DFT results

Mn3FeCr2O8 (R-3m) by DFT-r2SCAN → maximum spin magnetic moment on a single atom 4.390 μ_B
Mg₂MnAs₂O₈ (P2₁/c, monoclinic) by PBE+U → maximum spin magnetic moment on a single atom 4.640 μ_B
Cr4S3Se3 (R3), +1.6% uniaxial strain along [0001], other dimensions held by DFT-PBEsol → maximum spin magnetic moment on a single atom 2.609 μ_B, strain energy 1.152 meV/atom, σ (uniaxial, tension positive) 1.507 GPa
NiCl₂, atomically thin sheet by DFT-HSE06 → maximum spin magnetic moment on a single atom 1.616 μ_B
Li₂IrO₃ (C2/m, monoclinic) by DFT-r2SCAN → maximum spin magnetic moment on a single atom 0.577 μ_B [observed: Li2IrO3 (Fddd): ordered moment = 0.47 μB (for Ir, for a moment that rotates on an ellipse, at 5.6 K, by neutron diffraction, on a powder)]
Gd₂Ru₂O₇ (I4₁/amd, tetragonal) by PBE+U → maximum spin magnetic moment on a single atom 6.830 μ_B
MnSb₂VO₆ (C2/c, monoclinic) by DFT-r2SCAN → maximum spin magnetic moment on a single atom 4.460 μ_B
NiAs-type CrTe by HSEsol → maximum spin magnetic moment on a single atom 3.936 μ_B [observed: ordered moment = 2.45 μB (NiAs type, for Cr)]